First-principles data

Crystal & Space group & Case & experimental value & Method & Remark & Result \\
\hline
CaV$_2$F$_8$ & No. 139 & - & - & PBE+U & - & largest spin moment on one atom 1.930 μB \\
RhCu & P63/mmc & - & - & GGA-PBEsol & doubtful & largest spin moment on one atom 0.000 μB \\
KNaMnF$_4$ & No. 38 & - & - & HSE & - & largest spin moment on one atom 4.187 μB \\
AlBi2FeO6 & R3, No. 146 & - & - & GGA-PBEsol & - & largest spin moment on one atom 3.950 μB \\
CuH$_4$NiO$_4$ & No. 2 & - & - & LDA+U & - & largest spin moment on one atom 1.789 μB \\
titanium disilicide & No. 225 & - & - & GGA-PBEsol & doubtful & largest spin moment on one atom 0.143 μB \\
NaMnH3 & Pm-3m & +1.5% biaxial strain in the (111) plane & - & LDA (VWN) & not the ground state & largest spin moment on one atom 3.698 μB \\
BaFe$_2$P$_2$I$_2$ & No. 71 & [100] axis strained uniaxially by +0.5% & - & GGA-PBEsol & - & largest spin moment on one atom 1.210 μB; energy relative to the unstrained cell 0.127 meV/atom; uniaxial stress, positive in tension 0.254 GPa \\
Co3Sn2S2 & R-3m & -0.5% biaxial strain in the (0001) plane & unstrained Co3Sn2S2 (rhombohedral shandite, R-3m): ordered moment = 0.3 μB (for Co, earlier transport measurements as cited) & GGA-PBEsol & - & largest spin moment on one atom 0.344 μB \\
Y$_2$FeAlO$_6$ & No. 225 & using the La$_2$FeAlO$_6$ cell parameters & - & TPSS & - & largest spin moment on one atom 4.031 μB \\
Li$_2$Mn$_3$GaO$_6$ & No. 5 & - & - & r²SCAN & - & largest spin moment on one atom 4.480 μB \\
Mn$_2$SeTe & No. 187 & - & - & revPBE & - & largest spin moment on one atom 4.063 μB \\
Sr$_2$OsGaO$_6$ & No. 225 & - & - & r²SCAN+D3(BJ) & not the ground state & largest spin moment on one atom 1.353 μB \\
MgHgV$_3$O$_8$ & No. 186 & - & - & PBE+U & - & largest spin moment on one atom 1.040 μB \\
CdFeF$_5$ & No. 14 & - & - & PBE+U & - & largest spin moment on one atom 4.420 μB \\
KLiMn$_3$O$_6$ & No. 5 & - & - & r²SCAN+rVV10 & - & largest spin moment on one atom 3.671 μB \\
Ba$_2$NiGe$_3$ & No. 70 & - & - & GGA-PBE & - & largest spin moment on one atom 0.000 μB \\
Sr2HfMnO6 & P4/mmm & +2.4% biaxial strain in the (001) plane & - & PW91 & not the ground state & largest spin moment on one atom 2.703 μB \\
PdNiPt2O6 & Cmmm & - & - & PBE+U & - & largest spin moment on one atom 1.800 μB \\
La2FeAlO6 & Fm-3m & - & - & LDA & - & largest spin moment on one atom 0.861 μB \\
Pb$_2$NiZn$_7$O$_{10}$ & No. 156 & - & - & PBE+U & - & largest spin moment on one atom 1.690 μB \\
Sr2ZrRuO6 & P4/mmm & - & - & AM05 & not the ground state; doubtful & largest spin moment on one atom 0.002 μB \\
Sr$_6$Y$_2$Fe$_4$O$_{15}$ & No. 5 & - & - & r²SCAN & - & largest spin moment on one atom 3.970 μB \\
copper(II) pyrovanadate & No. 12 & sheared by +3.38% between the [100] and [010] axes & unstrained Cu2V2O7 (Fdd2): ordered moment = 0.84 μB (for Cu, 5 K, neutron powder diffraction) & PBE+U & - & largest spin moment on one atom 0.660 μB \\
ilmenite-type manganese metastannate & - & +3% biaxial strain parallel to (0001) & - & PBE+U & - & largest spin moment on one atom 4.487 μB \\
Dy$_2$IrNi & No. 225 & [001] axis strained uniaxially by +1% & - & r²SCAN & - & largest spin moment on one atom 4.695 μB \\
MnBi2VO6 & C2/c & - & - & PBE+U & - & largest spin moment on one atom 3.940 μB \\
gamma-sodium ferrite & - & initial structure: P212121 & NaFeO2 (β, Pna21): ordered moment = 4.2 μB (for Fe, 290 K) & GGA-PBEsol & not the ground state & largest spin moment on one atom 3.585 μB; energy relative to the P41212 structure 0.00 meV/atom \\
ZrTi$_3$CrN$_5$ & No. 107 & - & - & HSE & - & largest spin moment on one atom 2.453 μB \\
CaSc2FeO6 & R-3 & on the lattice of CaLa2FeO6 & - & GGA-PBEsol & - & largest spin moment on one atom 1.752 μB \\
PtFe & No. 221 & using the MnFe cell parameters & unstrained PtFe (chemically ordered): ordered moment = 2.8 μB (for Fe, neutron diffraction) & GGA-PBEsol & - & largest spin moment on one atom 1.920 μB \\
FeAl$_2$F$_9$ & No. 164 & +1% biaxial strain parallel to (0001) & - & GGA-PBE & - & largest spin moment on one atom 4.186 μB; energy relative to the unstrained cell 1.159 meV/atom; mean in-plane stress, positive in tension 1.572 GPa \\